DFT results

Calculations on the (0 1 0) surface plane of tungsten molybdenum nitride W2MoN3 (Cm, No. 8) (film thickness 4.3 Å) with PBE yield a surface formation energy of 1.93 J/m².
With r²SCAN, we obtain for Sn2GeSiO8 (C2, No. 5) a direction-averaged optical dielectric constant of 2.850 and a n_∞ (orientational average) of 1.688.
Calculations on the (110) surface of TiCo (Pm-3m) (4.2 Å film) with PBEsol (remark: doubtful) yield a work function of 4.10 eV.
With PBE, we obtain for the (0 0 1) surface plane of Ni-Cd-Sn compound Ni3Cd2Sn2 (C2/m, No. 12) (film thickness 9.8 Å) an avg. NN distance r_NN of 2.565 Å, a separation of the film's two opposite outermost atomic planes of 8.251 Å and a separation of the closest pair of atoms of 2.475 Å.
Calculations on La2YLuO6 (Cm) with MACE-MPA-0 (machine-learned potential) yield a volume per atom of 14.9 Å³ per atom.
Calculations on Sb2SeTe2 (R3m, No. 160) with PBE+D4 yield a volume per atom of 29.6 Å³ per atom. Experiment gives Sb2SeTe2 (R-3m) a volume of 30.32 Å³/atom (302 K, diffraction).
With PET-MAD-S 1.6 (machine-learned potential), we obtain for the (010) surface of Th2SiGe (Pmc21) (11.7 Å film) a surface formation energy of 1.45 J/m².
Calculations on In2Ga2Te2SeS (Cm, No. 8) with r2SCAN+D4 yield a m_e* of 0.14 m0.
Calculations on the neutral Se(S) defect in PtPdSe2S2 (P2_1/c, No. 14) (24-atom host supercell, chemical potentials taken from the elemental phases) with PBEsol (remark: doubtful: it includes the strain energy of another functional's geometry) yield an energy of formation of 0.07 eV.
With PET-MAD-S 1.6 (machine-learned potential), we obtain for the Zn(Al) defect in strontium aluminum silicide SrAl2Si2 (P-3m1, No. 164) (1-in-12 replacement) an energy of substitution of 0.28 eV.
With PBE, we obtain for the (11-20) surface plane of indium gallium aluminum nitride InGaAlN3 (P3m1, No. 156) (film thickness 4.9 Å) a conduction band minimum below the vacuum level of 4.36 eV.
Calculations on the Zn(Li) defect (site 2 of 2) in Li2CdSiGe2 (R3m, No. 160) (1-in-8 replacement) with PBE yield an energy of substitution of 1.06 eV.
Calculations on the (110) surface of rock-salt NaBr (Fm-3m) (8.4 Å film) with PBEsol yield an avg. NN distance r_NN of 2.862 Å, a separation of the film's two opposite outermost atomic planes of 6.410 Å and a separation of the closest pair of atoms of 2.840 Å.
With r2SCAN+D3(BJ), we obtain for the indium sulfide InS (P6_3/mmc, No. 194) a volume per atom of 26.5 Å³ per atom. When InS (Pnnm) is measured, the volume is 23.29 Å³/atom (diffraction).
Calculations on a slab cut parallel to the (001) plane of manganese aluminum germanide MnAlGe (t ≈ 12 Å, outermost Al atoms replaced with Ga) with PBE yield a density of states N(E) averaged over approximately E_F ± 0.2 eV of 0.479 states/eV per atom, a spin polarisation in the vicinity of the Fermi level of -6.10 % and a maximum atom-resolved spin moment of 2.125 μB.
Calculations on Ga4Se2STe3 (Cm, No. 8) with PBE+D3 yield a density of states N(E) averaged over approximately E_F ± 0.4 eV of 0.247 states/eV per atom.
Calculations on the aluminum indium oxide Al5In3O12 (P1, No. 1) with PBEsol (remark: doubtful) yield an orientationally averaged effective hole mass (harmonic average) of 4.180 m0.
With PBEsol, we obtain for the (11-20) surface plane of InGaSbBi (R3m, No. 160) (film thickness 6.8 Å) a surface formation energy of 0.40 J/m².
With revPBE, we obtain for the neutral Li(i) defect in Al3N2P (P3m1, No. 156) (24-atom host supercell, chemical potentials taken from the elemental phases) (remark: doubtful: it includes the strain energy of another functional's geometry) an energy of formation of 0.80 eV.
With SevenNet-0 (machine-learned potential), we obtain for the S(P) defect (site 2 of 3) in Al4P3Sb (P1, No. 1) (1-in-12 replacement) an energy of substitution of -0.46 eV.
With PBEsol, we obtain for the (11-20) surface plane of hexagonal MoP (film thickness 9.6 Å) a work function of 4.60 eV.
With r²SCAN, we obtain for the neutral Mg(i) defect in C15 Mg2La (24-atom cell, La-rich growth conditions) an energy of formation of 2.11 eV.
Calculations on Ti2AuCu (P4mm) with PBEsol yield a volume per atom of 15.1 Å³ per atom.
Calculations on Bi substituting for Hf (4-fold site) in Hf3N4 (I41/amd) (1 in 12) with PBEsol yield an energy of substitution of 6.01 eV.